Computed values

Within DFT-PBEsol, ScGa2AlO6 (R3) is found to have an electron effective mass m* of 0.36 m_0.
Within DFT-PBE, Mo4AlSe8 (F-43m) (initial structure: F-43m) is found to have a maximum atom-resolved spin moment of 0.205 Bohr magnetons.
Cu3Bi3Sn2 (P4mm) (with the lattice vectors of Cu3In3Sn2) was studied in r²SCAN+rVV10, where its computed band gap equals 0.00 eV.
Within hybrid DFT (HSE06), a sheet of HfTi2Se6 (with the lattice vectors of HfZr2Se6) is found to have a computed band gap of 0.97 eV.
Within DFT-PBE, ordered Hf1.5Zr0.5CN (P4mm) (with the lattice vectors of Hf3TiC2N2) is found to have an average distance from each atom to its closest neighbor of 2.233 Å and a mean Zr-site bond distance (CN = 6) of 2.266 Å.
Within DFT (r2SCAN), CuZnV2O7 (C2) is found to have a computed Eg sampled on the k-grid (possibly larger than the full-zone gap, set to 0 when less than 0.1 eV) of 1.25 eV.
Within PBE+D3(BJ), MoTaS2Se2 (P3m1) is found to have a volume per atom of 19.3 Å^3/atom.
Within EAM (force field), Co2NiAg (R3m) is found to have a VRH shear modulus G of 46.20 GPa, a Young's modulus (Voigt–Reuss–Hill average) of 124.9 GPa, an elastic modulus C11 of 216.6 GPa, an elastic modulus C12 of 108.0 GPa, an elastic modulus C13 of 92.98 GPa and an elastic modulus C33 of 247.4 GPa.
Within DFT-PBEsol, LiHg (R-3m) is found to have an average DOS within approximately ±0.2 eV of the Fermi level of 0.320 states/eV per atom.
In the lab, CrSi2 (P6422) shows a bulk modulus of 172 GPa (single crystal). hexagonal chromium disilicide was studied in PET-OMat-S (machine-learned potential), where its B0 equals 198 GPa.
HfGeSi2O8 (C2/m) was studied in PET-MAD-S 1.6 (machine-learned potential), where its B0 equals 264 GPa.
Within DFT (r2SCAN), La2BiAlO6 (P-6m2) is found to have a mh* (harmonic average over directions) of 1.057 m_0.